Simulation summary

At the SevenNet-0 (machine-learned potential) level, Cd1 Pb3 S1 Se2 Te1 (Amm2, No. 38) (remark: without LO-TO splitting) shows a maximum zone-center phonon frequency (no LO-TO splitting) of 136 cm-1.

At the DFT (LDA) level, Al1 Cs2 Te4 V1 (C2, No. 5) (remark: doubtful: it includes the strain energy of another functional's geometry) shows a ΔE_mix vs. C2/c CsVTe₂ and C2/c CsAlTe₂ of 48.12 meV per atom.

According to DFT-r2SCAN, WN2 (P-6m2) has a wavenumber of the lowest-lying optical phonon at the Brillouin zone centre (negative if imaginary) of 564.8 cm-1, an ε∞ (isotropic average) of 13.24 and a static refractive index n(0) averaged over directions of 3.639.

According to RS-DDH+SOC, strontium orthoplumbate (I4/mmm, No. 139) has a theoretical bandgap energy of 3.15 eV. In experiments on Sr2PbO4 (orthorhombic Pbam), the band gap is 1.75 eV (powder, 300 K, UV-Vis diffuse reflectance).

At the PET-OMat-S (machine-learned potential) level, Al2 S1 Te2 (Imm2, No. 44) shows an isotropic shear modulus μ (Hill approximation) of 14.10 GPa, a Young's modulus (Voigt–Reuss–Hill average) of 33.83 GPa, a Poisson's ratio (Voigt–Reuss–Hill average) of 0.199, a polycrystalline longitudinal sound velocity of 3.176 km s⁻¹, a transverse elastic wave velocity in the polycrystal of 1.946 km s⁻¹ and a Debye temperature ΘD from the average sound velocity of 204.9 K.

At the r2SCAN+D3(BJ) level, TaNb3Se2 (P4mm) (+3% biaxial strain in the (001) plane, other dimensions held) shows an average nearest-neighbor distance of 2.726 Å, a min. Se–1NN distance of 2.700 Å and a maximum first-shell bond length around selenium of 2.774 Å.

According to optB88-vdW, Pd1 Pt1 Ta2 (Cmmm, No. 65) (under biaxial strain of +1.5% in the (001) plane) has a density of states within about 0.2 eV of the Fermi energy of 0.672 states/eV per atom, an average Fermi velocity of 5.221 10⁵ m/s and a mean in-plane stress σ∥ (positive = tensile) of 6.762 GPa.

At the DSH level, NaAuBaTe2 (P2/c) shows a theoretical bandgap energy of 2.99 eV.